First-principles data

* BiSeO2 (P4/nmm): r2SCAN+rVV10 enthalpy of formation -0.9 eV atom⁻¹
* BiGaO2(CO3) (P2_1/c): r2SCAN+rVV10 cell volume per atom 13 Å³/atom
* MoB (I41/amd): DFT (r2SCAN) enthalpy of formation -0.5 eV atom⁻¹ [experimental value: formation enthalpy -104 kJ/mol (at 298 K)]
* Lu2Zn2O5 (C2/c): DFT (r2SCAN) computed E_g^dir 2.90 eV
* PdGeAs2 (Cc): r2SCAN+rVV10 enthalpy of formation -0.2 eV atom⁻¹
* CaAgSe2 (C2/m): DFT (r2SCAN) enthalpy of formation -1.1 eV atom⁻¹
* MgSi5 (P2_1/m): DFT (r2SCAN) magnetic moment per atom 0.0 Bohr magnetons per atom
* SrScO2 (Pmn21): DFT (r2SCAN) ρ 3.74 g/cc, formation energy with respect to competing phases 84 meV/atom, cohesive energy E_c 5.98 eV atom⁻¹, density of states at the Fermi energy 0.09 per eV per atom
* NdCo2Ge2 (I4/mmm): DFT (r2SCAN) cell volume per atom 17 Å³/atom
* PrH3 (C2/m), (100) slab: DFT (PBEsol) surface energy 0.9 J/m^2
* CaGeO2(O2) (P2_1/c): r2SCAN+rVV10 cell volume per atom 11 Å³/atom
* Nb5Co4Ge (C2/m): DFT (r2SCAN) ρ 8.88 g/cc, formation energy with respect to competing phases 75 meV/atom, cohesive energy E_c 5.66 eV atom⁻¹, density of states at the Fermi energy 0.80 per eV per atom
* BaCl2 (P4_2/mnm): DD-RSH-CAM with spin-orbit coupling computed VBM–CBM gap 8.9 eV
* Ru4C (R-3m), NSP calculation: DFT (r2SCAN) cell volume per atom 12 Å³/atom
* RaCu2O3 (I4_1/amd): r2SCAN+U cell volume per atom 15 Å³/atom
* VPd6Ga (P4/mmm), double counting: fixed, bands: pbesol, kelvin: 600: PBEsol+DMFT at 600 K with a fixed double counting spectral weight on magnetic ions normalised to the total at the poorer edge of the DMFT energy gap, assigned 0 if there is no gap or a broad band sets it 0.00 %